Calculated properties

| crystal | symmetry | case | method | atomic volume [Å3/atom] | measured |
|---|---|---|---|---|---|
| Nb6AgBi | Cmcm | - | r²SCAN | 20.3 | - |
| Au2Ti7N6 | P-3m1 | - | GGA-PBEsol | 10.8 | - |
| Fe2Mo3O12 | Ia-3d | - | r2SCAN+U | 15.3 | - |
| Sr2Hf3N5 | R-3m | - | r²SCAN | 13.7 | - |
| Y15Al4N12 | P63/m | - | r²SCAN | 16.5 | - |
| ordered In0.5Al0.5N | Cm | - | r2SCAN+rVV10 | 12.7 | - |
| ThSi2-type BaGe2 | - | - | r²SCAN | 28.2 | volume = 27.93 Å³/atom (diffraction) |
| Ti2ON2 | P1 | - | r2SCAN+rVV10 | 10.4 | - |
| ScMo3 | P4/nmm | - | r²SCAN | 17.5 | - |
| BaSr6GdMg8O16 | Pm | - | r²SCAN | 13.9 | - |
| SmBr3 | Cmcm | - | r2SCAN+rVV10 | 29.1 | - |
| LiHgBO3 | P-6 | - | r²SCAN | 11.2 | - |
| CuV3N2 | P-6m2 | - | r²SCAN | 10.3 | - |
| Y2HfGeN2 | P63/mmc | - | r²SCAN | 16.2 | - |
| GdGe26Si26Bi | R3m | - | HSEsol | 21.4 | - |
| La2YO4 | R-3m | - | r²SCAN | 15.9 | - |
| Ni43Au14Al2 | P-3 | - | r²SCAN | 12.4 | - |
| Ba3VSe5 | Pnma | - | r2SCAN+rVV10 | 30.6 | - |
| BiSbClF7 | P-1 | - | HSE | 17.4 | - |
| Hg11Te12 | Pmm2 | - | r2SCAN+rVV10 | 34.5 | - |
| CaRh3Zn2 | P6/mmm | - | GGA-PBEsol | 16.5 | - |
| Pt15MoS16 | C2/m | - | r²SCAN | 17.4 | - |
| Cu12Al | Im-3 | - | r²SCAN | 12.0 | - |
| Mo2Pd | C2/m | no spin | r²SCAN | 15.4 | - |
| MgNi2O3 | Fm-3m | - | HSE | 9.2 | - |
| MoSi2 | Pnma | - | r²SCAN | 14.1 | MoSi2 (I4/mmm): volume = 13.42 Å³/atom (diffraction) |
| LiMg3Ti7PO16 | P1 | - | r2SCAN+U | 10.8 | - |
| Gd3NiAlO7 | P63 | - | r²SCAN | 12.4 | - |
| NaGdI4 | P2/m | - | r²SCAN | 42.0 | - |
| CdSnS2 | R-3m | - | r2SCAN+rVV10 | 22.2 | - |
| L12 YAl3 | Pm-3m | - | LDA | 18.3 | - |
| Sc3GaO6 | Ia-3 | - | r²SCAN | 11.4 | - |